Computed values

crystal  symmetry  system  experiment  functional  remark  calculated band gap [eV]
hexagonal Os3Ge  No. 194  -  -  PBEsol  -  0.00
monoclinic HfSn2Te6  No. 12  -1.5% uniaxial deformation along [001], cell otherwise fixed  -  LDA  -  0.00
FePt2Co  Pmmm  -  -  HISS  doubtful: the cell isn't fully relaxed  0.00
GePb11  P31m  -  -  revTPSS  -  0.00
tetragonal Pb3CdSe4  No. 139  -  -  GW (G0W0@r²SCAN)  -  0.77
Li2InScSSe3  P1  -  -  PBEsol  -  2.16
alpha′-Ga2S3  No. 9  applied [001]–[010] shear of +3.38%  unstrained Ga2S3 (monoclinic, Cc): band gap 3.05 eV (single crystal, 300 K, thermoreflectance)  PBEsol  -  1.62
RnF3  P21/c  -  -  HISS+SOC  -  3.62
rhombohedral CaMgPH  No. 166  ε_biax = -1% in the (0001) plane  -  PBEsol  -  1.05
Ag4Al3GaTe8  Cm  -3% uniaxial strain along [001]  -  HSE06  doubtful  0.33
tetragonal Mo6SnGa  No. 123  -  -  HSE06  -  0.00
cubic C6N4  No. 215  -  -  rVV10  -  3.84
triclinic C16H4Cl4N4  No. 2  ε_biax = -0.5% in the (010) plane  -  evGW0@r²SCAN  -  3.34
SnSe  P63/mmc  on the lattice of SnS  unstrained SnSe (orthorhombic alpha-SnSe, Pnma): band gap 0.96 eV (single crystal, 300 K)  HSE06  -  0.00
Ru2RhNi2Ga5  R-3m  -0.5% uniaxial strain along [0001]  -  LDA  -  0.00
Ba2La2ZnW2O12  R-3  -  band gap 3.75 eV (powder, diffuse reflectance)  HSE03  -  4.53
orthorhombic PF3  No. 40  at 2 GPa  -  HSE06+D3  -  7.33
monoclinic Cu2PbSeS2  No. 9  same cell size and shape as Cu2GeSeS2  -  LDA  -  0.00
GaB3N2P2  -  sheet, +1% uniaxial strain in its plane, at right angles to a shortest lattice vector  -  LDA  -  1.54
triclinic Cs4Tl4Te4SeS  No. 2  -  -  GAM  -  0.00
tetragonal Pb2SSe  No. 141  -  PbS0.5Se0.5 (alloy, Fm-3m): band gap 0.33 eV (300 K)  HSE06  -  0.84
orthorhombic In3GaAs2Sb2  No. 38  -  -  PBEsol  -  0.00
ilmenite ZnSnO3  -  -3% uniaxial deformation along [0001], cell otherwise fixed  unstrained ZnSnO3 (R-3): band gap 3.7 eV (powder, optical absorption)  r²SCAN0  -  4.63
trigonal InGaN2  No. 164  -  In0.5Ga0.5N (alloy, wurtzite, P63mc): band gap 1.75 eV (film, 295 K, optical absorption)  HISS  -  2.22
A15 V3Pt  Pm-3n  -1% biaxial strain in the (001) plane  unstrained V3Pt (Pm-3n): band gap 0 eV (a metal, no gap)  r2SCAN  -  0.00
tetragonal Ag2NiAu  No. 123  at 1.5 GPa  -  HSE06  -  0.00
monoclinic BeMg2Zn2SeTe4  No. 8  -  -  HSE06  -  2.27
tetragonal Ag2CuSnSe4  No. 82  -  -  PBEsol  -  0.00
monoclinic RuO4  No. 15  ε_biax = -2% in the (001) plane  -  r²SCAN+D3(BJ)  -  2.52
monoclinic CdGaSiN3  No. 9  same cell size and shape as ZnGaSiN3  -  DD-r²SCANH  -  4.06
hexagonal Zr3Ru3Si2Ge  No. 190  -  -  HSE03  -  0.00
monoclinic TiS3  No. 11  applied [010]–[001] shear of +4.5%  unstrained TiS3 (P21/m): optical gap 1.0 eV (rounded literature value)  rev-vdW-DF2  -  0.25